Calculated properties

Mg4IrMn in I422 by SevenNet-0 (machine-learned potential) -> V/N 19.0 A^3/atom
PbSi₄C₅ in I-4 by PET-OMAD-S+D3(BJ) (machine-learned potential) -> heat of formation 0.11 eV per atom
TiNiAl₄ in Amm2 by GGA-PBEsol -> polycrystalline longitudinal elastic wave velocity v_l 7.149 km/s, v_t (polycrystal) 4.052 km/s, Θ_D (elastic) 552.0 K
CaPtPb₂O₆ in Cmmm, uniaxial [100] strain of +1.5% by GGA-PBEsol -> V/N 14.2 A^3/atom
V₆CoSe₂ in P-62m by r²SCAN -> DOS near E_F (about ±0.2 eV) 0.989 states/eV per atom
ZrCoPtZn in F-43m by MS-B86bl -> heat of formation -0.65 eV per atom
BiSbSe₂Te in P2₁/m by PBEsol+D3(BJ) -> heat of formation -0.26 eV per atom
Y₂H₂SeS₃ in Pm, uniaxial [010] strain of +0.75% by optB88-vdW -> V/N 21.8 A^3/atom
post-perovskite MgSiO₃, sheared by +2.25% between the [010] and [100] axes by GGA-PBEsol (remark: without LO-TO splitting) -> top zone-centre optical mode 804 cm^-1; vs expt.: unstrained MgSiO3 (R-3): highest zone-centre phonon 802 cm⁻¹ (powder, 293 K, Raman spectroscopy)
SrInFeF6 in P3m1 by HSE -> calculated band-gap energy 2.24 eV
BaCdOSe in P6₃mc, +0.75% (0001) biaxial strain by DFT-LDA -> minimum optical phonon frequency ω_min at the Γ point (imaginary modes negative) 44.64 cm^-1, ε_∞ (isotropic average) 5.805, isotropically averaged refractive index n(λ → ∞) 2.409, extraordinary minus ordinary refractive index -0.295
Co₂SiGe₂ in P-3m1 by HSE (remark: without LO-TO splitting) -> top zone-centre optical mode 322 cm^-1
ordered InP₀.₂₅Sb₀.₇₅ in R3m, -1.5% (0001) biaxial strain by HSE -> V/N 31.9 A^3/atom
GeO₂ in Pna2₁ by N12 -> calculated smallest direct gap 4.101 eV; vs expt.: GeO2 (rutile, P42/mnm): band gap 4.68 eV
Nb₂PdPt₅ in C222 by r²SCAN -> heat of formation -0.68 eV per atom
LaY₂TiO in P4/mmm by SCAN -> V/N 22.7 A^3/atom
BaBrI in P4/nmm by HSE -> calculated band-gap energy 4.51 eV; vs expt.: BaBrI (Pnma): band gap 5.58 eV (measured exciton peak)
ZrW₂Si₆ in C222 by r²SCAN -> V/N 14.3 A^3/atom
Sr₂Al₂Si₂PN₅ in P1 by GGA-PBEsol -> static dielectric constant ε_0 14.6
Ta₂VPd₉ in P-3m1 by HSE -> heat of formation -0.54 eV per atom
Cu₂CdSiS₄ in I-42m by HSE -> calculated band-gap energy 2.24 eV; vs expt.: Cu2CdSiS4 (orthorhombic, Pmn21): band gap 2.45 eV
ordered Mg₀.₂₅Zn₀.₇₅S₀.₅Se₀.₅ in Fmm2 by DFT-LDA -> calculated smallest direct gap 1.620 eV
B2 VRu, uniaxial ε_[111] = +4.5%, ε_⊥ = 0 by LAK -> DOS near E_F (about ±0.2 eV) 1.680 states/eV per atom, avg. Fermi velocity v_F 2.880 10⁵ m/s, strain energy 29.27 meV/atom, uniaxial stress (+ tensile, − compressive) 14.90 GPa
PtNi5 in P-6m2, +0.75% biaxial strain in the (0001) plane by MEAM (force field) -> minimum optical phonon frequency ω_min at the Γ point (imaginary modes negative) 59.20 cm^-1
MgHg₂Te₃ in Cmc2₁ by r²SCAN -> cell parameter a 13.83 angstrom, cell parameter along the b axis 7.989 angstrom, length of lattice vector c 7.587 angstrom, ρ_calc 6.405 g cm⁻³, mean nearest-neighbour distance 2.812 angstrom
ordered Ba₀.₅Sr₀.₅PtGaSn₂ in Amm2 by GGA-PBEsol -> heat of formation -0.71 eV per atom
LaY₄Ta₂O₁₂ in Cm by r²SCAN -> highest zone-center phonon frequency of the computed cell 761.7 cm^-1, E_mix (ref. La₅Ta₂O₁₂ and Y₅Ta₂O₁₂, both C2/m) 16.37 meV/atom
AcAg2BSe2S2 in C2 by AM05 (remark: doubtful: it includes the strain energy of another functional's geometry) -> heat of formation -0.76 eV per atom
ordered Ba₀.₅Sr₀.₅AgGa in P-3m1 by r²SCAN (remark: doubtful) -> c-axis Drude plasma frequency 2.915 eV
CdGeP₂ in I-42d, same cell size and shape as CdGeAs₂ by r²SCAN -> mean nearest-neighbour distance 2.486 angstrom, average distance from the P site to its 4 nearest neighbors 2.549 angstrom
MoSiB₄ in Immm, same cell size and shape as MoAlB₄ by GGA-PBEsol -> mean nearest-neighbour distance 1.899 angstrom, average distance from the Si site to its 12 nearest neighbors 2.375 angstrom
TiAg₂ in P6/mmm by HSE -> V/N 17.1 A^3/atom